DFT results

According to r2SCAN+U+rVV10, 3R-AgCrO2 has a volume of 11.8 Å³/atom. When AgCrO2 (R-3m) is measured, the volume is 11.90 Å³/atom (diffraction). According to r2SCAN+U, triclinic Fe7O12 in #2 has a volume of 10.5 Å³/atom. According to r2SCAN+U, Ba2NiTeO6 in R-3m has a volume of 14.0 Å³/atom. Experimentally, it has a volume of 13.87 Å³/atom (diffraction). At the DFT-r2SCAN level, tetragonal K2Lu2Bi2F in #139 shows a volume of 30.5 Å³/atom. According to DFT-PBE, Ni2Si in Pnma has a volume of 11.0 Å³/atom. As measured, it has a volume of 10.92 Å³/atom (diffraction). At the DFT-r2SCAN level, TmMn6Al6 in Imm2 shows a volume of 15.4 Å³/atom. According to r2SCAN+rVV10, tetragonal CsMn2PO in #107 has a volume of 20.4 Å³/atom. According to r2SCAN+rVV10, rhombohedral EuTeS3 in #161 has a volume of 27.8 Å³/atom. According to r2SCAN+U, monoclinic K2V3O5 in #8 has a volume of 11.9 Å³/atom. According to DFT-r2SCAN, rhombohedral Ba5La3As6 in #146 has a volume of 32.3 Å³/atom. According to DFT-r2SCAN, Pb2WO5 in Cc has a volume of 15.2 Å³/atom. According to DFT-r2SCAN, cubic CaNi in #221 has a volume of 19.8 Å³/atom.